Calculated properties

formula  space group  case  functional  bulk modulus [GPa]  experiment
intermetallic Cu7Al  Fm-3m  -  r²SCAN  156  -
strontium nickel arsenide (SrNi2As2)  I4/mmm  -  r²SCAN+rVV10  62  -
intermetallic Hf2Cu2In  P42/mnm  -  r²SCAN  131  -
Ag6CdCl8  Fm-3m  -  r²SCAN+rVV10  46  -
In2O2(TeO3)  P21/c  -  r²SCAN  76  -
lithium chromium oxide (LiCr3O8)  Pnnm  -  r²SCAN+U  55  -
tantalum palladium selenide (Ta2Pd3Se8)  Pbam  -  r²SCAN+rVV10  35  -
titanium molybdenum germanide (Ti4MoGe3)  I4/mcm  -  r²SCAN  159  -
bismuth indium gallium sulfide (Bi2In3GaS9)  P21/m  no spin  r²SCAN+rVV10  34  -
intermetallic Cr5Rh  P4/mmm  -  r²SCAN  129  -
calcium lanthanum tin oxide (CaLa2SnO6)  R3  -  r²SCAN  126  -
cesium telluride (Cs2Te2)  Pbam  -  r²SCAN  13  -
Er4Pd3Cu  Pmm2  -  r²SCAN  90  -
calcium palladium silicide (Ca2PdSi)  P21/m  -  r²SCAN  49  -
intermetallic TaW5  Cmmm  -  r²SCAN  300  -
Mn2FeGe5  P-4n2  -  r²SCAN  85  -
Sc5Rh2Ga5  Immm  -  r²SCAN  106  -
AgMnPO4  P-1  -  r²SCAN+U  87  -
B2O3  R-3c  -  r²SCAN  15  B2O3 (Cmc21): bulk modulus 169.9 GPa (XRD equation of state)
ordered Mg0.25Zn0.75Se  I-42m  -  r²SCAN+rVV10  63  -
ordered Sn0.5Ge0.5O2  P-421m  -  r²SCAN+rVV10  230  -
V2Si  Pnma  no spin  r²SCAN  199  -
calcium bismuth bromide (Ca4BiBr5)  Cmmm  -  r²SCAN+rVV10  29  -
copper mercury oxide (Cu2HgO4)  I41/a  -  r²SCAN+rVV10  149  -
A15 Zr3Sn  Pm-3n  -  r²SCAN  106  -
platinum aluminum germanide (PtAlGe)  F-43m  -  r²SCAN  139  -
zirconium nickel silicide (Zr3Ni4Si4)  Immm  -  r²SCAN  181  -
Al5O7(OH)  P63mc  -  r²SCAN  216  -
scandium titanium oxide (Sc2TiO5)  Cmc21  -  r²SCAN+U  173  -
Hf3BN2  Cmcm  -  GGA-PBEsol  252  -
spinel ZnGa2O4  Fd-3m  -  r²SCAN+U  197  bulk modulus 233 GPa (spinel)
CdGe2I6  P-31m  -  r²SCAN+rVV10  18  -